Simulation summary

PET-OMAD-S+D3(BJ) (machine-learned potential) gives YScAl2N4 (R-3m) a Voigt–Reuss–Hill shear modulus of 141.9 GPa, a polycrystalline Young's modulus (Hill) of 349.5 GPa, an elastic stiffness coefficient c11 of 424.9 GPa, an elastic stiffness coefficient c12 of 141.6 GPa, an elastic stiffness coefficient c13 of 84.10 GPa and an elastic stiffness coefficient c33 of 479.5 GPa.

PW91+SOC gives body-centered cubic molybdenum (at p = 3 GPa) a D(E) averaged from about 0.2 eV below to about 0.2 eV above EF of 0.621 states/eV per atom and an average electron speed at the Fermi level of 7.945 10⁵ m/s.

LDA predicts that Sn4SiGe5 (Imm2) (+1.5% biaxial strain in the (001) plane) has a mean atomic volume of 26.3 Å3/atom.

vdW-DF-cx gives nickel monosilicide (P4/mmm) a calculated energy band gap of 0.00 eV. When NiSi (Pnma) is measured, the band gap is 0 eV (metallic, no gap).

optB88-vdW predicts that zirconium disulphide (Fm-3m) has an elastic stiffness coefficient c11 of 213.0 GPa, an elastic stiffness coefficient c12 of 54.27 GPa and an elastic stiffness coefficient c44 of -6.83 GPa.

PBEsol predicts that anatase-type ZrO2 (I41/amd) (+3% uniaxial strain along [001]) has a total energy per atom referenced to zero strain of 4.720 meV/atom and a uniaxial tensile stress (negative in compression) of 3.703 GPa.

PBEsol gives ordered Ta0.5Nb0.5P (Imm2) an E_f of -1.06 eV/atom.

PBE+D3(BJ) predicts that WMoS2Se2 (P3m1) has a mh* (harmonic average over directions) of 0.762 m_e.

PBE+D3(BJ) predicts that BiSb3Te6 (R3m) has a unit cell dimension a of 4.300 Å, a length of lattice vector c of 59.95 Å, a mass per unit volume of 6.953 g cm⁻³, an average nearest-neighbor distance of 3.049 Å, a shortest Bi–neighbor distance in the first coordination shell of 3.060 Å and a longest Bi–X distance (X = first-shell neighbor) of 3.230 Å.

SevenNet-l3i5 (machine-learned potential) gives Pb2ZrRuO6 (I4mm) (remark: without LO-TO splitting) a highest Γ-point phonon frequency of 822 cm⁻¹.

Tersoff (force field) gives GeSi4 (R3m) (-1.5% biaxial strain in the (0001) plane) a total energy per atom referenced to zero strain of 6.151 meV/atom and an average of the two in-plane principal stresses (tension taken as positive) of -3.256 GPa.

PBEsol gives MgHgZn2O4 (Ima2) a mass per unit volume of 6.349 g cm⁻³, an average nearest-neighbor distance of 1.987 Å, a unit cell dimension a of 6.577 Å, a length of lattice vector b of 7.858 Å, a length of lattice vector c of 8.494 Å and a mean bond length between the Hg site and its 4 nearest neighbours of 2.235 Å.

r2SCAN predicts that Ru9Pt (P-6m2) (at 3 GPa) has a D(E) averaged from about 0.2 eV below to about 0.2 eV above EF of 0.834 states/eV per atom.

rSCAN predicts that calcium titanium trioxide (Imma) (remark: doubtful) has a mh* (harmonic average over directions) of 1.885 m_e.

HSE06 predicts that an atomically thin sheet of ScSbSeTe2 (εxx = +1%, other strain components zero, x ∥ shortest lattice vector) (remark: doubtful: the k-points may have missed a band edge, or a crossing of bands) has an ionisation energy of 6.27 eV.

RPBE predicts that NbO2 (I41/amd) (-1% biaxial strain in the (001) plane) has a calculated energy band gap of 0.00 eV. Measurements on unstrained NbO2 (I41/a) find a band gap of 0.88 eV.

MACE-MPA-0 (machine-learned potential) gives CaPbZrTiO6 (Pmm2) (remark: doubtful: it relaxed to a cell whose proportions differ from the given one's by over 8%) a mean atomic volume of 14.6 Å3/atom.

PBEsol gives InAl5N6 (R32) a calculated direct band gap of 2.066 eV.

PBE gives Mg3Hg3Se5S (Cm) ((001) biaxial strain, ε = +0.5%) a calculated energy band gap of 0.30 eV.

PBE predicts that Re5Ni (Cmmm) (at p = 7.5 GPa) has a D(E) averaged from about 0.2 eV below to about 0.2 eV above EF of 0.757 states/eV per atom.

PBE predicts that PbF2 (Fm-3m) (remark: without LO-TO splitting) has a highest Γ-point phonon frequency of 239 cm⁻¹. In experiments on PbF2 (Fm-3m), the highest zone-centre phonon is 257 cm⁻¹ (300 K, Raman scattering).

SevenNet-0 (machine-learned potential) gives HfZr4C2O3 (R-3m) (remark: without LO-TO splitting) a highest Γ-point phonon frequency of 481 cm⁻¹.

PBE predicts that KBiHf2O6 (Amm2) (+4.5% biaxial strain in the (001) plane, other dimensions held) has a calculated energy band gap of 3.12 eV.

r2SCAN predicts that HfZrTi2O8 (Amm2) (remark: doubtful: it includes the strain energy of another functional's geometry) has an E_f of -3.47 eV/atom.